DFT results

Task: estimate the DFT-PBE result for rhombohedral Li2NbBiO6 (space group R-3, no. 148).
Answer: volume per atom 11.6 A^3/atom

Task: estimate the DFT-PBE result for orthorhombic TiCrH (110) (space group Amm2, no. 38) (6.2 Å thin film) (remark: doubtful).
Answer: electronic density of states near the Fermi level (within about 0.2 eV) 0.893 states/eV per atom

Q: What does DFT-PBE give for the (11-20) surface of HgZnBiBr (space group P3m1) (7.0 Å film)?
A: The E_vac − E_CBM is 4.07 eV.

Task: estimate the DFT-PBEsol result for Cd replacing Ag (CdAg) in monoclinic AgAl5 (space group C2/m, no. 12) (1 out of 6).
Answer: electronic density of states near the Fermi level (within about 0.4 eV) 0.371 states/eV per atom

Q: What does PET-OMat-S+D3(BJ) (machine-learned potential) give for a neutral N monovacancy (VN) (site 3 of 16) in triclinic ordered Si2.25Ge0.75N4 (space group P1, no. 1) (vs. pure elements, 28 atoms/cell)?
A: The formation energy is 5.37 eV.

As measured, KNiF3 (Pm-3m) has a = 4.01 Å.
Task: estimate the DFT-PBEsol result for cubic perovskite KNiF3 (remark: doubtful: a missing or small moment may come from starting with too little spin, or none).
Answer: lattice parameter a 3.953 Å

Q: What does MACE-MPA-0 (machine-learned potential) give for SnPb2GeSe4 (space group P4/mmm)?
A: The θD from elastic constants is 198.8 K.

Task: estimate the DFT (LDA) result for Ti3Co3GeSi2 (space group P-62m).
Answer: electronic density of states near the Fermi level (within about 0.4 eV) 0.725 states/eV per atom

Q: What does optB88-vdW give for monoclinic SnSSe (space group Cm, no. 8) (remark: doubtful: the k-points may have missed a band edge, or a crossing of bands)?
A: The calculated lowest direct bandgap is 0.849 eV.

Task: estimate the DFT (LDA) result for the (10-10) surface of CaNi2Si (space group P63/mmc) (10.3 Å film) (remark: doubtful: it includes the strain energy of another functional's geometry).
Answer: E_surf 1.97 J m⁻²

Q: What does PET-OMat-S (machine-learned potential) give for tetragonal PrCoMnSi2 (space group I-4m2, no. 119)?
A: The elastic constant C44 is 87.98 GPa.

Q: What does DFT-PBE give for monoclinic Co4HfZrSi4 (010) (space group C2/m, no. 12) (3.7 Å thin film)?
A: The E_surf is 2.33 J m⁻².